DFT results

As measured, unstrained SnCu (P63/mmc) has a volume of 19.33 Å³/atom (diffraction). With r2SCAN+SOC, we obtain for NiAs-type SnCu (P6₃/mmc, hexagonal) (under uniaxial strain of -1.5% in the [0001] direction) a mean atomic volume of 18.4 Å³ per atom.
Calculations on Ag₃Cu₃Sn₂ (Pm, monoclinic) (under biaxial strain of -2% in the (001) plane) with PET-OMAD-S (machine-learned potential) yield a mean atomic volume of 15.9 Å³ per atom.
With LAK, we obtain for Sr₂AlBiO₆ (Fm3̄m, cubic) a mean atomic volume of 12.8 Å³ per atom.
With PET-OMat-S (machine-learned potential), we obtain for Cd₅S₄Se (I4/mmm, tetragonal) a mean atomic volume of 21.5 Å³ per atom.
Experiment gives unstrained HfO2 (P21/c) a volume of 11.53 Å³/atom (diffraction). With PET-OMAD-S (machine-learned potential), we obtain for ferroelectric orthorhombic hafnium oxide (under uniaxial strain of +2% in the [100] direction) a mean atomic volume of 11.0 Å³ per atom.
Calculations on ScGaSe2Te (R3m) with PBE+D3(BJ) yield a mean atomic volume of 24.2 Å³ per atom.
Calculations on CdZnO₂ (R3m, rhombohedral) with r2SCAN meta-GGA yield a mean atomic volume of 13.9 Å³ per atom.
When unstrained GeS2 (I-42d) is measured, the volume is 22.88 Å³/atom (diffraction). Calculations on germanium disulfide (Ibam, orthorhombic) (under biaxial strain of +2.4% in the (001) plane) with rVV10 yield a mean atomic volume of 27.1 Å³ per atom.
With PET-OMAD-S (machine-learned potential), we obtain for In₂GaPSb₂ (P3m1, trigonal) a mean atomic volume of 29.4 Å³ per atom.
Calculations on Co₃NiSi₈ (Pm3̄m, cubic) (P = 12 GPa) with GGA-PBE yield a mean atomic volume of 12.1 Å³ per atom.
As measured, MoCo3 (P63/mmc) has a volume of 11.69 Å³/atom (diffraction). Calculations on MoCo₃ (Pm3̄m, cubic) with PET-OMat-S (machine-learned potential) yield a mean atomic volume of 11.5 Å³ per atom.
Calculations on KLaHf₂O₆ (P4/mmm, tetragonal) (P = 1.5 GPa) with MACE-MPA-0+D3(BJ) (machine-learned potential) yield a mean atomic volume of 13.7 Å³ per atom.
With GGA-PBE, we obtain for ScIn₂AlN₄ (Pmm2, orthorhombic) a mean atomic volume of 11.6 Å³ per atom.
With MACE-MPA-0 (machine-learned potential), we obtain for Li₂SbNbO₆ (R3̄, rhombohedral) (under uniaxial strain of +1.5% in the [0001] direction) a mean atomic volume of 11.1 Å³ per atom.
With PET-OMAD-S (machine-learned potential), we obtain for Na₆SiWO₈ (P2, monoclinic) (under biaxial strain of -0.5% in the (100) plane) a mean atomic volume of 11.7 Å³ per atom.
In experiments on Mn3PdN (Pm-3m), the volume is 12.60 Å³/atom (diffraction). With PET-OMat-S (machine-learned potential), we obtain for antiperovskite Mn₃PdN (Pm3̄m, cubic) (remark: not the ground state) a mean atomic volume of 12.2 Å³ per atom.